First-principles data

Q: What does DFT-HSE06 give for ruthenium replacing silicon in tetragonal Zr2Si (I4/mcm) (substituted fraction x = 1/8)?
A: The ΔE_sub is 2.0 eV.

Task: estimate the DFT-HSE06 result for tin replacing indium (12-fold site) in monoclinic Ag7Cu2In3 (Pm) (substituted fraction x = 1/9).
Answer: ΔE_sub 0.3 eV

Q: What does MS0 give for platinum replacing palladium (4-fold site) in trigonal Pd2Si (P31m) (substituted fraction x = 1/18)?
A: The electronic DOS in a window of about ±0.4 eV centered on the Fermi energy is 0.212 states/eV per atom.

Q: What does rVV10 give for an atomically thin sheet of monoclinic HfZrS2Se2 (Pm) (1-layer-thick film)?
A: The hole effective mass (harmonic mean over directions) is 0.214 m₀.

Task: estimate the DFT-HSE06 result for Zn substituting for Ga in chalcopyrite AgGaSe2 (I-42d) (1 in 10).
Answer: calculated largest energy gap near the Fermi level 1.375 eV and calculated electronic gap between occupied and empty levels 0.000 eV
Experiment gives undoped AgGaSe2 (I-42d) a band gap of 1.79 eV.

Q: What does DFT-PBEsol give for Rh14SiGe (Fmm2)?
A: The electronic DOS in a window of about ±0.4 eV centered on the Fermi energy is 1.272 states/eV per atom and the mixing energy relative to Rh7Ge and Rh7Si in the Pmm2 structure is -0.376 meV atom⁻¹.

Task: estimate the DFT-r2SCAN result for a neutral In-on-Nb antisite (site 5 of 5) in Nb12InSb3 (Pmmm) (32-atom cell).
Answer: average outward relaxation of the first-neighbor shell around the defect 0.043 Å and maximum host-atom displacement Δr_max 0.124 Å

Task: estimate the DFT-HSE06 result for monoclinic YScIn4N6 (C2/m) (remark: doubtful: it includes the strain energy of another functional's geometry).
Answer: mixing energy relative to ScIn2N3 and YIn2N3 in the Immm structure 2.976 meV atom⁻¹

Task: estimate the HLE17 result for potassium replacing barium in monoclinic Ba2In2O5 (C2/m) (K doping level: 25%).
Answer: net magnetic moment of the simulation cell (spin only) 1.004 μB and maximum spin magnetic moment on a single atom 0.484 μB

Task: estimate the N12 result for the (100) tetragonal Rb2AsOF5 surface (I4mm) (film thickness 8.9 Å) (remark: doubtful: it includes the strain energy of another functional's geometry).
Answer: surface energy γ 0.1 J/m²

Task: estimate the DFT-r2SCAN result for Ba3Ru2O8 (R-3m).
Answer: density ρ 5.728 g/cm3, average nearest-neighbor distance 2.011 Å, a-axis lattice constant 5.858 Å, cell parameter along the c axis 21.72 Å and average distance between Ru and its 4 nearest neighbours 1.826 Å

Q: What does MACE-MPA-0 (machine-learned potential) give for a neutral As vacancy (next to 4 B) in Ga2AlB2As5 (R3m) (30-atom cell, from the pure elements)?
A: The E_f is 2.2 eV.

Q: What does BLYP give for monoclinic ScCu5Ga6Si (Cm) (near configuration)?
A: The electronic DOS in a window of about ±0.4 eV centered on the Fermi energy is 0.281 states/eV per atom.

Q: What does DFT-r2SCAN give for the neutral chlorine vacancy (2-fold site) in monoclinic RbAuCl4 (C2/c) (36 atoms per supercell)?
A: The net magnetic moment of the simulation cell (spin only) is 1 μB and the maximum spin magnetic moment on a single atom is 0.359 μB.

Q: What does EV93 give for germanium replacing tellurium in NiAs-type MgTe (Ge doping level: 6.25%)?
A: The net magnetic moment of the simulation cell (spin only) is 1.996 μB and the maximum spin magnetic moment on a single atom is 0.496 μB.

Q: What does DFT-PBEsol give for an atomically thin sheet of Sn4SSe7 (remark: doubtful)?
A: The electron affinity χ is 5.2 eV.

Task: estimate the r²SCAN+SOC result for bromine replacing sulfur (3-fold site) in cubic Ta4AlS8 (F-43m) (Br doping level: 12.5%).
Answer: electronic DOS in a window of about ±0.4 eV centered on the Fermi energy 0.165 states/eV per atom

Q: What does MACE-MPA-0 (machine-learned potential) give for neutral antisite gold on the palladium sublattice (4-fold site) in tetragonal Ba2Pd3AuSn4 (P-4m2) (30-atom supercell, referenced to the pure elements)?
A: The E_f is 0.2 eV.

Q: What does DFT-r2SCAN give for gallium replacing zinc in tetragonal La2FeZnC (P4/mmm) (Ga doping level: 25%) (remark: doubtful: the cells may be in different spin or electronic states, so their differences needn't come from the stated change)?
A: The doped-site bond distance d_avg, averaged over the 8 nearest neighbours is 3.252 Å.

Q: What does DFT-HSE06 give for the (100) tetragonal Cs2SnCl4Br2 surface (I4/mmm) (film thickness 3.8 Å)?
A: The calculated Eg is 3.9 eV.

Task: estimate the HISS result for CaAg2GeF8 (Cmmm).
Answer: effective mass of electrons 0.61 m₀

Task: estimate the DFT-r2SCAN result for Y2NiPd7P4 (C2/m) (far pair).
Answer: electronic DOS in a window of about ±0.4 eV centered on the Fermi energy 0.394 states/eV per atom and binding energy Eb of the defect pair (negative for attraction) -0.078 eV

Q: What does DFT-HSE06 give for the neutral nitrogen vacancy in tetragonal Ti4TaN4 (I4/m) (36 atoms per supercell)?
A: The electronic DOS in a window of about ±0.4 eV centered on the Fermi energy is 0.340 states/eV per atom.

Q: What does DFT-HSE06 give for the (0001) hexagonal CmCl3 surface (P63/m) (film thickness 6.2 Å)?
A: The electron affinity χ is 2.9 eV.